Computed values

| Compound | Symmetry | System | Theory | Remark | Result | measured |
|---|---|---|---|---|---|---|
| Ag2HgSiS3Te | #8 | biaxial ε∥ = -2%, (010) plane | rMS-RPBEl | - | calculated band gap 0.48 eV | - |
| intermetallic Ni3AgCuGa3 | #25 | - | SevenNet-0 (machine-learned potential) | - | G_VRH 23.78 GPa; isotropic Young's modulus in the Voigt–Reuss–Hill (VRH) scheme 67.00 GPa; Poisson's ratio (Voigt–Reuss–Hill average) 0.409; polycrystalline longitudinal elastic wave velocity vl 4.219 km/s; polycrystalline transverse sound velocity 1.657 km/s; Debye temperature ΘD from the average sound velocity 235.7 K | - |
| intermetallic NbMoAgAl5 | #25 | - | r²SCAN | - | lattice parameter a 3.725 Å; b 3.810 Å; c 8.813 Å; mass density 5.731 g/cc; nearest-neighbor distance averaged over all atoms 2.669 Å | - |
| graphite (C) | #194 | uniaxial strain ε = +0.75% along [1-100] | r2SCAN+rVV10 | - | cell volume per atom 8.8 A^3/atom | unstrained C (P63/mmc): volume 8.82 Å³/atom (diffraction) |
| CuGa2PS2 | #119 | uniaxial strain ε = +4.5% along [001] | AM05 | - | reciprocal of the direction-averaged inverse hole effective mass 0.294 m_e; total energy per atom referenced to zero strain 9.078 meV per atom; axial stress under uniaxial loading (tensile positive) 3.526 GPa | - |
| mercury manganese telluride HgMnTe2 | #156 | at the lattice parameters of HgZnTe2 | GGA-PBEsol | - | net spin moment 1.22 μ_B/atom | - |
| hafnium cobalt carbide HfCoC2 | #129 | - | GGA-PBEsol | - | calculated band gap 0.00 eV | - |
| AlB2-type WB2 | - | - | PET-OMat-S (machine-learned potential) | - | cell volume per atom 8.9 A^3/atom | volume 8.03 Å³/atom (diffraction) |
| indium tin selenide InSnSe | #166 | at the lattice parameters of InSnTe | HSE06+D3(BJ) | - | calculated band gap 0.00 eV | - |
| intermetallic Ta2VFe3 | #166 | magnetic moments in a 120° arrangement | r²SCAN | doubtful | energy relative to the FM-initialized state 145.3 meV per Fe atom | - |
| intermetallic ZnNi5 | #65 | uniaxial strain ε = -1.5% along [100] | PET-OMat-S (machine-learned potential) | - | total energy per atom referenced to zero strain 0.986 meV per atom; axial stress under uniaxial loading (tensile positive) -1.844 GPa | - |
| intermetallic Ta5Sn3 | #140 | - | SG4 | doubtful: it includes the strain energy of another functional's geometry | formation enthalpy -0.08 eV atom⁻¹ | - |
| monoclinic AlNbO4 | - | +1.5% uniaxial deformation along [010], cell otherwise fixed | WC | doubtful | reciprocal of the direction-averaged inverse hole effective mass 3.140 m_e | - |
| gamma-SeO2 | #26 | biaxial ε∥ = -1%, (001) plane | HSE06+D3(BJ) | - | calculated direct band gap 5.403 eV | - |
| palladium boride Pd2B | #58 | biaxial ε∥ = +2.25%, (001) plane | r²SCAN | - | lattice parameter a 4.826 Å; b 5.248 Å; c 3.082 Å; mass density 9.517 g/cc; nearest-neighbor distance averaged over all atoms 2.107 Å; shortest center-to-vertex distance in the Pd coordination polyhedron 2.107 Å | Pd2B (Pnnm): a = 4.692, b = 5.127, c = 3.11 Å (diffraction, on the paper's own axes); unstrained Pd2B (anti-CaCl2 type, Pnnm): density 9.93 g/cm³ (calculated from lattice constants, X-ray) |
| LTO La2CuO4 | - | biaxial ε∥ = -3%, (001) plane | GGA-PBEsol | - | cell volume per atom 13.1 A^3/atom | unstrained La2CuO4 (Cmce): volume 13.58 Å³/atom (diffraction) |